Simulation summary

Measurements on NiO (Fm-3m) find a bulk modulus of 199 GPa (powder, high-pressure X-ray diffraction). RPA predicts that rock-salt nickel monoxide (on the r2SCAN+U structure) has an incompressibility of 216 GPa.
When Y2Ti2O7 (Fd-3m) is measured, the bulk modulus is 170.7 GPa (single crystal, resonant ultrasound spectroscopy). rVV10 predicts that pyrochlore yttrium dititanate has an incompressibility of 187 GPa.
Experiment gives Na2MgC2O6 (R-3) a bulk modulus of 71.1 GPa (single crystal, synchrotron single-crystal XRD in a diamond-anvil cell to 13.7 GPa). r2SCAN, Reuss's bound, as under hydrostatic pressure predicts that Na2MgC2O6 [R-3] has an incompressibility of 73 GPa.
As measured, Mo2N (phase not stated) has a bulk modulus of 301 GPa. DFT (PBE) gives β-dimolybdenum nitride an incompressibility of 292 GPa.
Experiment gives Na2S (Fm-3m) a bulk modulus of 49.4 GPa (antifluorite, isothermal, literature value used as model input). RPA predicts that antifluorite Na2S [Fm-3m] (on the r2SCAN structure) has an incompressibility of 31 GPa.
As measured, TaB2 (P6/mmm) has a bulk modulus of 336.3 GPa (AlB2-type hexagonal, powder, equation of state from high-pressure X-ray diffraction). optB88-vdW predicts that AlB2-type tantalum diboride has an incompressibility of 300 GPa.
As measured, AlTi2N (P63/mmc) has a bulk modulus of 169 GPa (powder, synchrotron X-ray diffraction in a diamond anvil cell to about 50 GPa). BLYP gives AlTi2N [P63/mmc] an incompressibility of 141 GPa.
Experiment gives Ti3SiC2 (P63/mmc) a bulk modulus of 206 GPa (MAX phase). PET-OMat, Reuss's bound at 300 K, on a structure that the potential relaxed and DFT didn't predicts that α-titanium carbosilicide has an incompressibility of 176 GPa.
Measurements on Tm (P63/mmc) find a bulk modulus of 44.5 GPa (hcp, 300 K, adiabatic). DFT-LDA predicts that hcp Tm [P63/mmc] has an incompressibility of 50 GPa.
In the lab, Ti (P63/mmc) shows a bulk modulus of 105.1 GPa (isothermal). LAK gives alpha-titanium [P63/mmc] an incompressibility of 117 GPa.
Experiment gives CoPdO2 (R-3m) a bulk modulus of 224 GPa (delafossite, 3rd-order Birch-Murnaghan fit, high-pressure XRD). AM05, Reuss's bound, as under hydrostatic pressure gives delafossite palladium cobalt oxide an incompressibility of 221 GPa.
When EuB6 (Pm-3m) is measured, the bulk modulus is 167 GPa (200 K, from elastic constants). DFT (PBE) gives EuB6 [Pm-3m] an incompressibility of 153 GPa.
vdW-DF3-opt2 gives Cs2W3O9(TeO3) [P63] an incompressibility of 60 GPa.
r2SCAN+D3 predicts that Al2Co3Si3O12 [Ia-3d] (remark: D3 may have made this false) has an incompressibility of 193 GPa.
In the lab, MnAl2O4 (Fd-3m) shows a bulk modulus of 200 GPa (single crystal, Brillouin scattering). rVV10 gives manganese(II) aluminate spinel [Fd-3m] an incompressibility of 180 GPa.
Experiment gives AgGaO2 (R-3m) a bulk modulus of 169 GPa (3-layer polytype, powder, synchrotron XRD to 9.7 GPa). DFT (PBEsol) predicts that α-silver gallate has an incompressibility of 156 GPa.